[PET-OMAD-S (machine-learned potential)] CsLiSnS₂ (C2/m): shear modulus (Hill average) = 10.39 GPa, Young's modulus (Hill average) = 26.29 GPa, highest zone-centre vibration of the computed cell = 426.0 cm⁻¹, Poisson's ratio (Hill average) = 0.265, longitudinal speed of sound in a polycrystal = 2.899 km/s, transverse speed of sound in a polycrystal = 1.639 km/s
[MACE-MPA-0 (machine-learned potential)] Sr4PbTe5 (I4/m): shear modulus (Hill average) = 21.85 GPa, Young's modulus (Hill average) = 54.45 GPa, elastic constant C11 = 76.59 GPa, elastic constant C12 = 18.94 GPa, elastic constant C13 = 12.04 GPa, elastic constant C33 = 82.47 GPa
[PET-MAD-S 1.6 (machine-learned potential)] BaNb2F6 (P-31m): shear modulus (Hill average) = 27.96 GPa, Young's modulus (Hill average) = 74.98 GPa, elastic constant C11 = 124.2 GPa, elastic constant C12 = 71.96 GPa, elastic constant C13 = 51.03 GPa, elastic constant C33 = 114.6 GPa
[GGA-PBEsol] ordered In₀.₅Ga₀.₂₅Al₀.₂₅Sb₀.₅As₀.₅ (P1): shear modulus (Hill average) = 28.63 GPa, Young's modulus (Hill average) = 73.09 GPa, highest zone-centre vibration of the computed cell = 336.8 cm⁻¹, energy of mixing from In2GaAlAs4 and In2GaAlSb4 in the I-4 structure = 11.63 meV/atom, Poisson's ratio (Hill average) = 0.276, Vickers hardness (empirical estimate) = 4.323 GPa
[GGA-PBEsol] RaTiO3 (Pm-3m): shear modulus (Hill average) = 111.8 GPa, Young's modulus (Hill average) = 276.4 GPa, elastic constant C11 = 294.9 GPa, elastic constant C12 = 114.1 GPa, elastic constant C44 = 129.0 GPa
[SevenNet-l3i5 (machine-learned potential)] Li₂Ba₂SbBi (P-6m2): shear modulus (Hill average) = 13.29 GPa, Young's modulus (Hill average) = 35.06 GPa, elastic constant C11 = 52.53 GPa, elastic constant C12 = 21.87 GPa, elastic constant C13 = 26.58 GPa, elastic constant C33 = 38.03 GPa
[MACE-MPA-0 (machine-learned potential)] Y2AuO2 (I4/mmm): shear modulus (Hill average) = 19.72 GPa, Young's modulus (Hill average) = 54.47 GPa, elastic constant C11 = 135.6 GPa, elastic constant C12 = 63.54 GPa, elastic constant C13 = 46.42 GPa, elastic constant C33 = 111.1 GPa
[SevenNet-l3i5+D3(BJ) (machine-learned potential)] RbLiMg₃O₄ (Cm): shear modulus (Hill average) = 42.17 GPa, Young's modulus (Hill average) = 106.0 GPa, Poisson's ratio (Hill average) = 0.257, longitudinal speed of sound in a polycrystal = 6.220 km/s, transverse speed of sound in a polycrystal = 3.558 km/s, elastic Debye temperature = 504.5 K
[PET-MAD-S 1.6 (machine-learned potential)] SrCaNI (P-3m1): shear modulus (Hill average) = 31.23 GPa, Young's modulus (Hill average) = 77.13 GPa, elastic constant C11 = 96.45 GPa, elastic constant C12 = 32.71 GPa, elastic constant C13 = 21.44 GPa, elastic constant C33 = 93.22 GPa
[MACE-MPA-0 (machine-learned potential)] BaZn2Al2 (P4/mmm): shear modulus (Hill average) = 29.56 GPa, Young's modulus (Hill average) = 73.57 GPa, elastic constant C11 = 82.16 GPa, elastic constant C12 = 24.98 GPa, elastic constant C13 = 35.55 GPa, elastic constant C33 = 75.56 GPa
[GGA-PBEsol] Ba₂ScFeO₆ (Fm-3m) (remark: not the ground state): shear modulus (Hill average) = 97.15 GPa, Young's modulus (Hill average) = 242.4 GPa, elastic constant C11 = 281.6 GPa, elastic constant C12 = 99.51 GPa, elastic constant C44 = 101.4 GPa, largest spin moment on one atom = 2.184 μB
[SevenNet-0 (machine-learned potential)] KIrF₆ (R-3m): shear modulus (Hill average) = 3.41 GPa, Young's modulus (Hill average) = 9.58 GPa, elastic constant C11 = 19.33 GPa, elastic constant C12 = 16.21 GPa, elastic constant C13 = 10.80 GPa, elastic constant C33 = 36.37 GPa
[PET-OMAD-S (machine-learned potential)] La₅PdSn₂ (I4/mmm): shear modulus (Hill average) = 17.40 GPa, Young's modulus (Hill average) = 46.96 GPa, highest zone-centre vibration of the computed cell = 134.6 cm⁻¹, Poisson's ratio (Hill average) = 0.350, longitudinal speed of sound in a polycrystal = 3.134 km/s, transverse speed of sound in a polycrystal = 1.507 km/s
[GGA-PBEsol] MgO (Fm-3m): shear modulus (Hill average) = 127.6 GPa, Young's modulus (Hill average) = 302.8 GPa, elastic constant C11 = 300.1 GPa, elastic constant C12 = 91.66 GPa, elastic constant C44 = 146.0 GPa [measured: shear modulus = 131 GPa, Young's modulus = 300 GPa (cubic, polycrystal, 293 K), C11 = 294 GPa (periclase, single crystal, 298 K), C12 = 95.36 GPa (single crystal, 298 K), C44 = 151.4 GPa (NaCl type, single crystal)]
[PET-MAD-S 1.6 (machine-learned potential)] ZrScInAl (I4/mmm): shear modulus (Hill average) = 46.05 GPa, Young's modulus (Hill average) = 116.0 GPa, highest zone-centre vibration of the computed cell = 307.4 cm⁻¹, energy of mixing from Zr2InAl and Sc2InAl in the P4/mmm structure = 22.80 meV/atom, Poisson's ratio (Hill average) = 0.259, longitudinal speed of sound in a polycrystal = 5.024 km/s
[MACE-MPA-0 (machine-learned potential)] TaVAl₂ (P4/mmm): shear modulus (Hill average) = 41.89 GPa, Young's modulus (Hill average) = 116.2 GPa, elastic constant C11 = 299.8 GPa, elastic constant C12 = 86.05 GPa, elastic constant C13 = 141.2 GPa, elastic constant C33 = 206.8 GPa